Simulation summary

* Al8C2S7O [Cm], (010) in-plane biaxial strain of +0.75%: r2SCAN meta-GGA (remark: doubtful) direction-averaged hole mass mh (harmonic mean) 1.145 mₑ
* GaAl5SbAs5 [Pmm2]: DFT-LDA direction-averaged hole mass mh (harmonic mean) 0.217 mₑ
* PbSi4O9 [P-6c2]: DFT (PBEsol) direction-averaged hole mass mh (harmonic mean) 2.993 mₑ, G_Hill 53.26 GPa, E_Hill 142.2 GPa, c11 220.7 GPa, c12 79.58 GPa
* SrHfSn2O6 [F-43m]: r2SCAN+rVV10 (remark: doubtful) direction-averaged hole mass mh (harmonic mean) 1.017 mₑ
* Sb3Cl14Br [I4/m], lattice parameters set to P3Cl14Br values: HSE06 hybrid DFT (remark: doubtful) direction-averaged hole mass mh (harmonic mean) 1.604 mₑ
* NaZnAs [P6_3/mmc]: DFT (PBEsol) direction-averaged hole mass mh (harmonic mean) 0.085 mₑ
* SrBiCuS2Se [Cmcm], lattice parameters set to SrYCuS2Se values: DFT (PBEsol) (remark: doubtful) direction-averaged hole mass mh (harmonic mean) 1.099 mₑ
* Ruddlesden–Popper Sr3Ti2O7: DFT (PBEsol) direction-averaged hole mass mh (harmonic mean) 1.359 mₑ
* RbKAgP [P21/m]: MVS (remark: doubtful) direction-averaged hole mass mh (harmonic mean) 2.569 mₑ
* Ba2LuScAu2Te6 [C2/m]: r2SCAN meta-GGA direction-averaged hole mass mh (harmonic mean) 0.278 mₑ
* Ba3In4O9 [R32]: EV93 (remark: doubtful) direction-averaged hole mass mh (harmonic mean) 1.685 mₑ
* CTe2 [P4_2/mnm], under 2 GPa: HSE06 hybrid DFT (remark: doubtful) direction-averaged hole mass mh (harmonic mean) 0.337 mₑ
* In2CS [I-42d]: MS2 direction-averaged hole mass mh (harmonic mean) 0.190 mₑ
* GeCl3F3Si [C2/m]: r2SCAN+D3(BJ) (remark: doubtful) direction-averaged hole mass mh (harmonic mean) 1.772 mₑ
* WSe2 [P-6m2], under 4 GPa: r2SCAN+D3(BJ) direction-averaged hole mass mh (harmonic mean) 0.999 mₑ [experimental value: WSe2 (single layer, P63/mmc): hole mass 0.54 m_e (monolayer, film, ARPES)]
* trigonal Se: MS2 direction-averaged hole mass mh (harmonic mean) 0.420 mₑ [experimental value: hole mass 1.4 m_e (trigonal, density-of-states)]
* SrMg2O3 [Immm]: mBJ direction-averaged hole mass mh (harmonic mean) 1.125 mₑ
* Cs2AuAs [Cmcm]: DFT (PBEsol) direction-averaged hole mass mh (harmonic mean) 0.826 mₑ, G_Hill 6.08 GPa, E_Hill 16.36 GPa, νH 0.346, longitudinal sound speed in the polycrystalline material 2.019 km s⁻¹
* C6H8As2 [P21/c], at 2 GPa: HLE17 direction-averaged hole mass mh (harmonic mean) 0.447 mₑ
* K3NaNb4O12 [Im-3m]: r2SCAN meta-GGA (remark: doubtful) direction-averaged hole mass mh (harmonic mean) 1.499 mₑ
* Lu2Cu2SrPbTe6 [Amm2]: r2SCAN meta-GGA direction-averaged hole mass mh (harmonic mean) 0.657 mₑ
* H5NCl2 [Imm2], shear strain of +3.6% between the [010] and [001] directions: r2SCAN+D3(BJ) (remark: doubtful) direction-averaged hole mass mh (harmonic mean) 1.723 mₑ
* Sc4In3N7 [I4/mmm]: DFT-LDA direction-averaged hole mass mh (harmonic mean) 0.489 mₑ
* Xe [Im-3m]: HSE06+D3 (remark: doubtful) direction-averaged hole mass mh (harmonic mean) 2.031 mₑ